- CoCl2 in P-3m1, sheet, 3 layers: revPBE largest spin moment on one atom 2.465 μB
- SnTi2Pb3O9 in P4mm, #99, neutral Ti-site vacancy (site 2 of 2), 30-atom supercell: LDA largest spin moment on one atom 0.000 μB
- GeSb2Se4, As atom occupying a Se lattice site (next to 3 Sb) in a sheet, doped with 6.25% arsenic, biaxially strained in-plane by +2.4%: rev-vdW-DF2 largest spin moment on one atom 0.098 μB
- TiNbO4 in Cmmm: GGA-PBE largest spin moment on one atom 0.254 μB
- VTiHf2O8 in P2/m, #10: GGA-PBEsol largest spin moment on one atom 0.797 μB
- WTiNaO4 in P3m1, #156: HSE06 largest spin moment on one atom 0.404 μB
- Rb3Cs3Cl3IBr2 in Cmm2, #35, Se atom occupying a Br lattice site, 1 in every 6 substituted: GGA-PBEsol (remark: doubtful) largest spin moment on one atom 0.678 μB
- MnBi2P2I2 in R-3m: LDA largest spin moment on one atom 4.092 μB
- Ir2Co(001) surface in C2/c, #15, 6.5 Å thick film: r²SCAN (remark: doubtful) largest spin moment on one atom 1.936 μB
- GaGdO3(001) surface in C2/m, #12, 17.3 Å thick film: GGA-PBEsol largest spin moment on one atom 6.792 μB
- Bi2MnTe4 in R-3m, #166: LDA largest spin moment on one atom 4.588 μB [experiment: ordered moment = 4.04 μB (for Mn, 10 K, neutron powder diffraction)]
- Nb2TiTaO8 in Pmmm, #47: HSE06 largest spin moment on one atom 0.527 μB
- Mn3MgLi2O8 in R-3m, #166: GGA-PBEsol largest spin moment on one atom 2.766 μB [experiment: Mn3MgLi2O8 (cation-ordered cubic spinel, P4332): ordered moment = 3 μB (powder, for Mn, 1.8 K, SQUID magnetisation isotherm up to 7 T)]
- ordered BaI0.25Cl1.75 in Pm, #6, neutral interstitial H, 24-atom supercell: HSE06@PBE (remark: doubtful: differences from other cells or methods may come from unequal k-meshes, smearings or other settings) largest spin moment on one atom 0.212 μB
- CrCuS2 in R3m, #160: PBE+U largest spin moment on one atom 3.157 μB [experiment: ordered moment = 2.37 μB (for Cr, by neutron diffraction)]
- CrSBr in Pmmn, #59: HSE03 largest spin moment on one atom 3.101 μB [experiment: ordered moment = 3.09 μB (orthorhombic FeOCl-type, for Cr, 1.8 K, neutron powder diffraction)]
- FeCo5 in Cm: GGA-PBEsol largest spin moment on one atom 2.394 μB
- MnNaO2 in P2/c, #13: PBEsol+U largest spin moment on one atom 3.680 μB [experiment: MnNaO2 (C2/m): ordered moment = 2.92 μB (for Mn, neutron powder diffraction)]
- In2Mn2O7 in Fd-3m, neutral Mn interstitial, 44-atom cell: GGA-PBE (remark: doubtful) largest spin moment on one atom 3.039 μB
- MnPS3 in C2/m, #12, two-dimensional structure, 2L: r2SCAN+rVV10 (remark: not the ground state) largest spin moment on one atom 4.385 μB
- Mg12Zn4Te15I in R3m: revTPSS (remark: doubtful) largest spin moment on one atom 0.001 μB
- TiMnO3-II: LDA largest spin moment on one atom 4.431 μB [experiment: ordered moment = 3.9 μB (for Mn, 2 K, neutron diffraction)]
- VTiO4 in Pmn2_1, #31: PBE+U largest spin moment on one atom 0.997 μB
- FeCdMg6O8 in P4/mmm, #123: GGA-PBEsol largest spin moment on one atom 3.574 μB